First-principles data

r2SCAN run on Ti3W3Ir2 (Pmm2), +2.4% biaxial strain in the (001) plane finished: a = 5.055 Å, b-axis lattice constant = 5.162 Å, c = 4.907 Å, D_calc = 14.00 g/cc, average distance from each atom to its closest neighbor = 2.565 Å, minimum first-shell distance around Ti = 2.435 Å
PBEsol run on FeB-type NiY (Pnma), +1.6% (001) biaxial strain, out-of-plane dimension fixed finished: average distance from each atom to its closest neighbor = 2.662 Å, minimum first-shell distance around Y = 2.830 Å, maximum first-shell bond length around yttrium = 2.948 Å
WC run on CdInLi2 (Fm-3m), at 2 gigapascals (remark: doubtful) finished: average Fermi velocity = 12.59 10⁵ m/s
r2SCAN run on CdZn2SeTe2 (Cm) finished: minimum first-shell distance around Se = 2.456 Å, maximum first-shell bond length around selenium = 2.662 Å
PBEsol run on In4AlP5 (R3m) finished: D_calc = 4.373 g/cc, average distance from each atom to its closest neighbor = 2.486 Å, a = 4.098 Å, c = 50.22 Å, average of the 4 shortest interatomic distances from the P site = 2.511 Å
MACE-MPA-0 (machine-learned potential) run on AgTe (F-43m) finished: total energy with respect to the Pnma structure = 108.1 meV/atom
LDA run on BiZnBa2Sb (Ima2), biaxially strained by +2.4% in the (100) plane finished: V/N = 35.4 Å3/atom
LDA run on spinel Ga2MgO4 (Fd-3m) finished: a = 8.286 Å, D_calc = 5.319 g/cc, average distance from each atom to its closest neighbor = 1.962 Å, minimum first-shell distance around Mg = 1.953 Å, maximum first-shell bond length around magnesium = 1.953 Å [expt.: a = 8.3 Å (H1_1 (spinel type), diffraction), density 5.317 g/cm³ (spinel, single crystal, X-ray density)]
r2SCAN run on LaSb2As3 (P-6m2), biaxially strained by +1.5% in the (10-10) plane finished: energy difference ΔE with respect to the unstrained lattice = 4.016 meV/atom, average in-plane normal stress (+ tensile, − compressive) = 1.683 GPa
LAK run on ordered In0.25Al0.75N (Cm), under uniaxial strain of +3% in the [010] direction, other dimensions fixed finished: theoretical smallest direct gap = 3.138 eV
PBE run on KHgBr3 (R-3c) (remark: doubtful) finished: m_h* (harmonic average over directions) = 0.666 mₑ
PBEsol run on Li3Fe3Se4 (Cm), biaxially strained by -3% in the (001) plane finished: V/N = 17.2 Å3/atom
PBE run on ordered Sn0.5Ge0.5O2 (Cmmm), +2% (001) biaxial strain, out-of-plane dimension fixed finished: average distance from each atom to its closest neighbor = 1.981 Å, minimum first-shell distance around O = 1.958 Å, maximum first-shell bond length around oxygen = 2.160 Å
PBE run on BaCaAl7Ga (P2), -1% biaxial strain in the (010) plane (remark: doubtful) finished: density of electronic states g(E) within roughly 0.2 eV on either side of the Fermi level = 0.241 states/eV per atom
PBE+D3(BJ) run on Bi2Te3-type In2Te3 finished: E_form = -0.25 eV atom⁻¹ [expt.: In2Te3 (F-43m): formation enthalpy -47.4 kcal/mol (298 K, combustion calorimetry)]
CHGNet 0.3.0 (machine-learned potential) run on Mg3Al (Pm-3m) finished: compression modulus = 43 GPa
LDA run on ordered Sc0.8In0.2N (Immm) (remark: doubtful: it includes the strain energy of another functional's geometry) finished: E_form = -1.82 eV atom⁻¹
rev-vdW-DF2 run on TiO2 (Pca21), lattice fixed to that of HfO2 finished: m_h* (harmonic average over directions) = 1.278 mₑ [expt.: unstrained TiO2 (anatase, I41/amd): hole mass 0.8 m_e (298 K)]
PBE run on Cd2SSe (P3m1), P3m1 order with 50% unlike pairs finished: theoretical band-gap energy = 0.78 eV
PBE run on orthorhombic NbKO3, sheared by +2.25% between the [100] and [010] axes finished: theoretical band-gap energy = 2.21 eV
PBE+D4 run on MgCdS2 (P3m1), +4.5% uniaxial strain along [11-20] finished: energy difference ΔE with respect to the unstrained lattice = 6.461 meV/atom, stress along the uniaxial loading direction (positive for tension) = 1.970 GPa
PBEsol+D3(BJ) run on Li3PO4 (Pmn21), lattice fixed to that of Li3VO4 finished: average high-frequency dielectric constant = 2.516, static refractive index n(0) averaged over directions = 1.586 [expt.: unstrained Li3PO4 (Pmn21): refractive index 1.557 (at 589 nm, middle principal value, optical mineralogy)]
PET-MAD-S 1.6 (machine-learned potential) run on ordered Hf0.5Zr0.5GeO4 (I-4), -0.5% uniaxial strain parallel to [110] finished: V/N = 10.4 Å3/atom
MACE-MPA-0 (machine-learned potential) run on VMnCuF6 (P42nm) finished: lowest Γ-point phonon frequency excluding acoustic modes (imaginary reported as negative) = 27.59 cm-1